Calculated properties

PdCoGaAl in P4mm, under 8 GPa; PET-OMat-S (machine-learned potential); volume 12.7 A^3/atom
Sc5TiN6 in P-3m1; DFT (PBEsol); volume 10.8 A^3/atom
V6O13 in C2/m, -1.5% biaxial strain in the (001) plane; DFT (PBE); volume 11.5 A^3/atom; vs lab value: unstrained V6O13 (C2/m): volume 11.49 Å³/atom (diffraction)
HfTaC2 in P4/mmm; r2SCAN meta-GGA; volume 11.8 A^3/atom
NbAs in I41md; LAK; volume 18.3 A^3/atom; vs lab value: volume 17.39 Å³/atom (diffraction)
Ta3BiN4O4 in Cm; DFT (PBEsol); volume 14.2 A^3/atom
Al4PN3 in P-43m; AM05; volume 12.7 A^3/atom
Ge3Si5 in Amm2, +2% isotropic strain within the (100) plane; Tersoff (force field); volume 21.6 A^3/atom
SrCa2Ni3O6 in Cmmm; DFT (PBE); volume 12.1 A^3/atom
TaNb2C3 in Immm, +1% biaxial strain in the (001) plane; PET-OMAD-S (machine-learned potential); volume 11.1 A^3/atom
Pb3SSe2 in Immm, -1.2% biaxial strain in the (001) plane; DFT (PBE); volume 28.6 A^3/atom
InGa3N4 in Pm; SCAN; volume 12.4 A^3/atom
WMoSe4 in P-6m2, +2% biaxial strain in the (0001) plane; DFT-LDA; volume 20.0 A^3/atom
InTaO2 in R-3m, under 15 GPa; PET-OMAD-S (machine-learned potential); volume 12.4 A^3/atom
layered hexagonal AlN; DFT (PBE); volume 9.9 A^3/atom; vs lab value: AlN (P63mc): volume 10.43 Å³/atom (diffraction)
Cr3AlB4 in Pmmm, uniaxial [010] strain of +1.5%; DFT (PBEsol); volume 8.6 A^3/atom; vs lab value: unstrained Cr3AlB4 (Pmmm): volume 8.83 Å³/atom (diffraction)
L12 Ni3Ge; PET-OMAD-S (machine-learned potential); volume 10.9 A^3/atom
TiWGe in P-62m, +0.5% isotropic strain within the (11-20) plane; r2SCAN meta-GGA; volume 15.8 A^3/atom
W3MoGeSi7 in Amm2, +3% isotropic strain within the (010) plane; PET-OMat-S (machine-learned potential); volume 14.4 A^3/atom
ScGaAs2 in P3m1; PET-OMAD-S+D3(BJ) (machine-learned potential); volume 24.3 A^3/atom
Au2CdSiSe4 in I-4; PET-MAD-S 1.6 (machine-learned potential); volume 25.1 A^3/atom
Hf2TaTiO8 in Pm; MACE-MPA-0 (machine-learned potential); volume 11.0 A^3/atom
HfZr2N3 in C2/m, uniaxial [001] strain of -1%; SevenNet-0 (machine-learned potential); volume 12.1 A^3/atom
IrPtSi2 in Pmm2; DFT (PBEsol); volume 14.0 A^3/atom
VSi in Amm2; DFT (PBEsol); volume 12.8 A^3/atom
MgSnN2 in R3m; DFT-LDA; volume 13.7 A^3/atom
PbTi2SnS6 in P4/mmm; DFT (PBEsol); volume 20.7 A^3/atom
In2GaTe2Se in Immm, uniaxial [010] strain of -1.5%; PET-MAD-S 1.6 (machine-learned potential); volume 26.8 A^3/atom
Ca2CdGeO5 in Pmm2; r2SCAN meta-GGA; volume 20.0 A^3/atom
GaAlAsP in Pmm2, at 4.5 GPa; PET-OMat-S+D3(BJ) (machine-learned potential); volume 20.4 A^3/atom
Ga5P2As3 in R3m; DFT (PBEsol); volume 21.6 A^3/atom
CaCdAsCl in P-6m2; DFT (PBE); volume 29.8 A^3/atom